1. K2CdAsH (P2_1/m): DFT-LDA calculated maximum gap around the Fermi energy 0.933 eV, calculated energy separation between the highest filled and lowest empty states 0.933 eV
2. MgHgO2 (R-3m), mercury-site bismuth (Bi_{Hg}), 1 out of 13: HSE calculated maximum gap around the Fermi energy 1.177 eV, calculated energy separation between the highest filled and lowest empty states 0.873 eV, total magnetic moment per cell 1 Bohr magnetons, largest local magnetic moment (spin contribution) 0.299 Bohr magnetons
3. Mg2Cd6S3Se5 (Cm), magnesium-site antimony (Sb_{Mg}) (site 1 of 2), 1 out of 4: HSE (remark: doubtful: the moment doesn't fit the electron count, so bands are partly filled on this k-mesh) calculated maximum gap around the Fermi energy 0.268 eV, calculated energy separation between the highest filled and lowest empty states 0.000 eV, total magnetic moment per cell 0.500 Bohr magnetons, largest local magnetic moment (spin contribution) 0.230 Bohr magnetons
4. CuInSiSe4 (I-4), Al substituting for Si, 1 in 5: GGA-PBEsol calculated maximum gap around the Fermi energy 1.038 eV, calculated energy separation between the highest filled and lowest empty states 0.000 eV
5. CaGeO3 perovskite (Pnma), K substituting for Ca, 25% K: RS-DDH (remark: doubtful: the moment doesn't fit the electron count, so bands are partly filled on this k-mesh) calculated maximum gap around the Fermi energy 2.531 eV, calculated energy separation between the highest filled and lowest empty states 0.000 eV, total magnetic moment per cell 0.500 Bohr magnetons, largest local magnetic moment (spin contribution) 0.062 Bohr magnetons
6. CaB2GeO6 (R-3): MN12-SX calculated maximum gap around the Fermi energy 6.572 eV, calculated energy separation between the highest filled and lowest empty states 6.572 eV
7. Lu2Si2O7 (C2/m), La substituting for Lu, 1 in 6: DSH calculated maximum gap around the Fermi energy 8.493 eV, calculated energy separation between the highest filled and lowest empty states 8.493 eV; vs expt.: undoped Lu2Si2O7 (C2/m): optical gap = 7.15 eV (10 K, exciton peak in synchrotron VUV luminescence excitation)
8. tsumoite (BiTe): CAM-B3LYP (remark: doubtful) calculated maximum gap around the Fermi energy 1.549 eV, calculated energy separation between the highest filled and lowest empty states 1.549 eV
9. ZnGePAs (I2_12_12_1), phosphorus-site silicon (Si_{P}), 1 out of 8: rev-vdW-DF2 calculated maximum gap around the Fermi energy 0.560 eV, calculated energy separation between the highest filled and lowest empty states 0.000 eV
10. alpha-NiMoO4 (C2/m): optB88-vdW calculated maximum gap around the Fermi energy 1.129 eV, calculated energy separation between the highest filled and lowest empty states 1.129 eV; vs expt.: band gap = 2.2 eV
11. In2Ga3Al3As8 (R3m), arsenic-site carbon (C_{As}) (site 5 of 8), doped with 12.5% carbon: HSE (remark: doubtful: the run may have ended in a false, metastable or unconverged electronic or spin state) calculated maximum gap around the Fermi energy 0.717 eV
12. elpasolite Cs2KCuF6, fluorine-site sulfur (S_{F}), 1 out of 24: HSE (remark: doubtful) calculated maximum gap around the Fermi energy 1.540 eV
13. KNbO3 (Pm), potassium-site zirconium (Zr_{K}), 1 out of 6: HSE12 calculated maximum gap around the Fermi energy 3.835 eV, calculated energy separation between the highest filled and lowest empty states 0.000 eV
14. La2CrO6 (C2/c), oxygen-site fluorine (F_{O}) (site 3 of 3), 1 out of 24: GGA-PBEsol (remark: doubtful) calculated maximum gap around the Fermi energy 2.039 eV; vs expt.: undoped La2CrO6 (C2/c): band gap = 2.39 eV (powder, diffuse reflectance absorption edge)
15. MgCd4S3Se2 (P1), neutral selenium vacancy (V_{Se}) (next to 2 Cd and 2 Mg), supercell size: 30 atoms: HSE calculated maximum gap around the Fermi energy 2.121 eV, calculated energy separation between the highest filled and lowest empty states 2.121 eV
16. sillimanite (Al2SiO5) (Pnma), Fe substituting for Si, 1 in 4: HSEsol calculated maximum gap around the Fermi energy 2.049 eV, calculated energy separation between the highest filled and lowest empty states 2.049 eV, total magnetic moment per cell 4 Bohr magnetons, largest local magnetic moment (spin contribution) 3.046 Bohr magnetons; vs expt.: undoped Al2SiO5 (Pnma): band gap = 9.1 eV (single crystal, XPS valence edge plus core-level electron energy loss onset)
17. MgCd4HgTe6 (Cm): r²SCAN calculated maximum gap around the Fermi energy 1.011 eV, calculated energy separation between the highest filled and lowest empty states 1.011 eV
18. Ge7Si9 (Cm), As substituting for Si (site 9 of 9), 1 in 27: GFN1-xTB (tight binding) calculated maximum gap around the Fermi energy 0.344 eV, calculated energy separation between the highest filled and lowest empty states 0.000 eV
19. ZnBF5 (C2/c), zinc-site gallium (Ga_{Zn}), 1 out of 4: HSE calculated maximum gap around the Fermi energy 4.364 eV, calculated energy separation between the highest filled and lowest empty states 1.758 eV, total magnetic moment per cell 1 Bohr magnetons, largest local magnetic moment (spin contribution) 0.297 Bohr magnetons
20. Rb2VAs2 (Ibam): HISS calculated maximum gap around the Fermi energy 1.117 eV, calculated energy separation between the highest filled and lowest empty states 1.117 eV, largest local magnetic moment (spin contribution) 1.898 Bohr magnetons
21. Cd3Hg3S2Te4 (Pm): HISS calculated maximum gap around the Fermi energy 0.516 eV, calculated energy separation between the highest filled and lowest empty states 0.516 eV
22. Zr2TiGeO8 (Cmm2), neutral zirconium vacancy (V_{Zr}) (site 2 of 2), supercell size: 24 atoms: r²SCAN (remark: doubtful) calculated maximum gap around the Fermi energy 2.036 eV
23. WMo3S2Se6 (Pm), neutral antisite selenium on the sulfur sublattice (Se_{S}) (next to 2 Mo and 1 W), supercell size: 24 atoms: HISS+SOC calculated maximum gap around the Fermi energy 1.427 eV, calculated energy separation between the highest filled and lowest empty states 1.427 eV
24. LaHfNO2 (I2_12_12_1), neutral hafnium vacancy (V_{Hf}), supercell size: 30 atoms: GGA-PBEsol (remark: doubtful: the cell isn't fully relaxed) calculated maximum gap around the Fermi energy 2.266 eV, calculated energy separation between the highest filled and lowest empty states 0.000 eV; vs expt.: undoped LaHfNO2 (Pnma): band gap = 3.35 eV